When tetragonal ScMnAu4 intermetallic [#123] is calculated with PBEsol+SOC, the density of states within about 0.4 eV of the Fermi level is 0.371 states/eV per atom, the largest spin moment on one atom is 3.875 μB and the largest orbital moment on one atom, in size is 0.014 μB.

When MnGa4 [Im-3m] is calculated with LDA, the density of states within about 0.4 eV of the Fermi level is 0.526 states/eV per atom and the largest spin moment on one atom is 0.781 μB. Experiment gives it an ordered moment of 0.8 μB (cubic PtHg4 type, for Mn, 1.5 K, neutron powder diffraction).